formula, space group, system, method, result, lab value
zhangpeishanite (BaClF), -, -, PET-OMAD-S (machine-learned potential), shear modulus (Hill average) 19.00 GPa; Young's modulus (Hill average) 49.92 GPa; elastic constant C11 71.53 GPa; elastic constant C12 26.44 GPa; elastic constant C13 35.70 GPa; elastic constant C33 63.06 GPa, "C11 71.9 GPa (sound velocities), C12 28.2 GPa (sound velocities), C13 31.9 GPa (sound velocities), C33 65.6 GPa (sound velocities)"
rhombohedral Sb, R-3m, +1% biaxial strain in the (0001) plane, PBEsol, strain normal to the (0001) plane -1.061 %, -
LuMg, R-3m, -, PBEsol, volume 25 Å³/atom, LuMg (Pm-3m): volume 25.89 Å³/atom (diffraction)
Al4PAs3, I-42m, -, PBEsol, lowest optical phonon at the zone centre (negative if imaginary) 99.01 cm⁻¹; mean electronic relative permittivity 9.223; mean lattice thermal conductivity at 300 K 43.76 W/(m K); lattice thermal conductivity across the c axis at 300 K 45.16 W/(m K); lattice thermal conductivity along the c axis at 300 K 40.96 W/(m K); mean lattice thermal conductivity at 300 K with a single isotope of each element 43.76 W/(m K), -